## MnP-type IrSi (Pnma)
PBEsol results
cell length a: 5.531 Å
b-axis lattice constant: 3.232 Å
lattice constant c: 6.260 Å
ρ<sub>calc</sub>: 13.07 g cm⁻³
average nearest-neighbor distance: 2.409 Å
closest atom–atom distance: 2.409 Å
measured: a = 5.546 Å (powder, on the paper's own axes), density 13.1 g/cm³

## CaLiMg<sub>2</sub> (P4/mmm)
PBE results
cell length a: 3.614 Å
lattice constant c: 7.909 Å
ρ<sub>calc</sub>: 1.537 g cm⁻³
average nearest-neighbor distance: 3.131 Å
closest atom–atom distance: 3.018 Å

## MoTe<sub>4</sub>W, 2D sheet
PBEsol results
cell length a: 3.411 Å
b-axis lattice constant: 6.258 Å
average nearest-neighbor distance: 2.720 Å
vertical distance between the top and bottom atoms: 4.133 Å
mean interatomic distance between tellurium and its 3 nearest neighbouring atoms: 2.743 Å

## AlAsGaSb (Pmm2)
r2SCAN results
cell length a: 4.182 Å
b-axis lattice constant: 4.184 Å
lattice constant c: 5.920 Å

## GeSi<sub>3</sub>Sn<sub>2</sub> (Imm2)
PBEsol results
cell length a: 4.084 Å
b-axis lattice constant: 4.140 Å
lattice constant c: 17.62 Å
ρ<sub>calc</sub>: 4.394 g cm⁻³
average nearest-neighbor distance: 2.473 Å
closest contact distance among atoms other than hydrogen: 2.406 Å

## full-Heusler Fe<sub>2</sub>MnSi
PBEsol results
cell length a: 5.543 Å
ρ<sub>calc</sub>: 7.594 g cm⁻³
average nearest-neighbor distance: 2.400 Å
closest atom–atom distance: 2.400 Å
measured: a = 5.663 Å (L21, 298 K)

## GaIn<sub>2</sub>O<sub>6</sub>Sc (R3), Sn<sub>Sc</sub> defect, 1 in every 4 substituted
PBE results
cell length a: 5.439 Å
lattice constant c: 14.41 Å
mean dopant–neighbour distance over the 6 closest atoms: 2.148 Å
relative change in volume per atom: 1.409 %

## WZ AlAs
PBE results
cell length a: 4.049 Å
lattice constant c: 6.646 Å